First-principles data

KLiP2O6 [#15] was studied in r2SCAN shifted to the HSE06 gap, where its static index of refraction (electronic only) equals 1.51, its high-frequency dielectric constant ε∞ equals 2.29, its 589 nm refractive index equals 1.52, its birefringence in the long-wavelength limit equals 0.013, its birefringence Δn at 589 nm equals 0.013 and its Abbe coefficient equals 84. CsTl2PBr6 [R3m] was studied in r2SCAN+rVV10, where its mean atomic volume equals 37.4 Å^3/atom. ErAu2 [#139] was studied in r²SCAN, where its electron occupation of the 5d subshell per erbium atom equals 2.3, its centre of gravity of the occupied Er 5d states with respect to the Fermi energy equals -3.16 eV, its electron occupation of the 5d subshell per gold atom equals 9.6 and its centre of gravity of the occupied Au 5d states with respect to the Fermi energy equals -4.93 eV. Within HSE, Sr3Ga2As4 [C2/m] is found to have a calculated band gap of 0.15 eV. ScRu3Ga2 [#65] was studied in r²SCAN, where its bulk modulus B equals 188 GPa. Within r²SCAN, TbNi2Ge2 [#139] is found to have a real part of the dielectric function at 633 nm of -0.04 and an Im(ε) at 633 nm of 9.5. Within r²SCAN, AgAu5In2 [#55] is found to have a reflectance (λ = 450 nm) of 64 %, a reflectance (λ = 550 nm) of 75 %, a reflectance (λ = 633 nm) of 77 % and a reflectance (λ = 650 nm) of 77 %. Within r2SCAN shifted to the HSE06 gap, RbK2PtO2 [Pnnm] is found to have a RI at 589 nm (along a) of 1.89, a refractive index nb at 589 nm of 1.97 and a refractive index along the c axis at 589 nm of 1.84. Within r²SCAN, Pd4Zn2InSn [#123] is found to have a density of states at the Fermi level of 0.34 per eV per atom. Within GW (G0W0 from r2SCAN), vacancy-ordered double perovskite Cs2ZrCl6 is found to have a calculated band gap of 6.50 eV. In the lab, Cs2ZrCl6 (Fm-3m) shows an optical gap of 4.77 eV (nanostructure, UV-visible absorption onset). V3Co3Pt2 [#47] was studied in r²SCAN, where its average Bader volume of V equals 9.8 Å^3, its average Bader volume of Co equals 11.7 Å^3 and its average Bader volume of Pt equals 19.0 Å^3. Ag5Br5Cl2 [#2] was studied in r2SCAN+rVV10, where its density of states at the Fermi level equals 0.40 per eV per atom. ScSe [#194] was studied in r²SCAN (remark: metallic, and in good metals electrons carry most of the heat), where its Wiedemann–Franz estimate of κe at T = 300 K equals 21 W m-1 K-1, its Pugh's ratio B/G equals 1.85, its compressional wave velocity equals 5.36 km/s, its transverse speed of sound equals 3.00 km/s, its mean sound speed equals 3.34 km/s, its Debye temperature equals 363 K and its minimum lattice thermal conductivity equals 0.84 W m-1 K-1. Ti4C2SbAs [#187] was studied in r²SCAN, where its CIE L* equals 75, its CIELAB a* (+ red, − green) equals 4, its CIELAB b* (+ yellow, − blue) equals 9 and its CIELAB chroma C* equals 10. Within r²SCAN, ThV2Al20 [#227] is found to have an absorption cross section per unit volume of a small sphere in water from 400 to 700 nm of 11 μm²/μm³ and an absorption cross section per unit volume of a small sphere in water from 700 to 1350 nm of 2.2 μm²/μm³. LiCl3 [#11] was studied in r2SCAN+rVV10 shifted to the HSE06 gap, where its lowest photon energy with direct absorption coefficient α_dir ≥ 1 μm⁻¹ equals 3.56 eV, its calculated offset of the absorption onset above the band gap equals 0.03 eV, its lowest photon energy with direct absorption coefficient α_dir ≥ 10 μm⁻¹ equals 4.22 eV, its direct absorption coefficient at 589 nm equals 0.00 per μm and its photovoltaic efficiency limit of a 0.5 μm film from direct optical transitions equals 1.0 %.